DFT results

r2SCAN run on AuNi4Eu [F-43m] finished: formation energy = -0.13 eV per atom
r2SCAN run on ScBe5 [P6/mmm] finished: volume = 10.4 Å³ per atom
r2SCAN run on Ni6YB4 [P-6m2] finished: volume = 9.7 Å³ per atom
r2SCAN run on RbKNiP2 [Cmcm] finished: formation energy = -0.59 eV per atom
r2SCAN+rVV10 run on ZrMgK2S4 [P2/m] finished: formation energy = -1.73 eV per atom
r2SCAN run on Au4Sm2Pr3 [P6_3/mcm] finished: bulk modulus K = 63 GPa
r2SCAN run on Tc2LaLiO6 [R-3] finished: magnetization M = 0.00 μ_B/atom
HSE06 run on HfOS (hafnium oxysulfide) [P2_13] finished: calculated band-gap energy = 4.01 eV
HSE06+D3 run on PbMg2I6 [P-3m1] finished: formation energy = -1.01 eV per atom
r2SCAN+rVV10 run on krausite (KFe(SO4)2·H2O) finished: D_calc = 2.91 g cm⁻³, decomposition energy (negative if stable) = -4 meV atom⁻¹, E_coh = 4.43 eV per atom [measured: density = 2.84 g/cm³ (krausite, measured specific gravity)]
r2SCAN run on Co11Gd3B4 [P6/mmm] (remark: the magnetic order is undecided) finished: maximum local magnetic moment = 7.30 Bohr magnetons, magnetic polarization J = 0.58 T, abs(P(EF)) = 50 %, E(lowest non-FM order) − E(FM) = -55 meV per magnetic atom [measured: saturation moment per atom = 0.633 μB]
r2SCAN+rVV10 run on Cr2PbTl2O8 [R-3m] finished: bulk modulus K = 49 GPa
HSE06+D3 run on ZnSbO2Cl [P2_1/m] finished: volume = 15.8 Å³ per atom
r2SCAN run on V2O5 (vanadium(V) oxide) [C2/m] finished: volume = 12.8 Å³ per atom [measured: volume = 12.42 Å³/atom (diffraction)]
r2SCAN+rVV10 run on orthorhombic perovskite VNaF3 finished: magnetization M = 0.00 μ_B/atom
PBE run on TaCs3Te4 [R3c] finished: formation energy = -0.84 eV per atom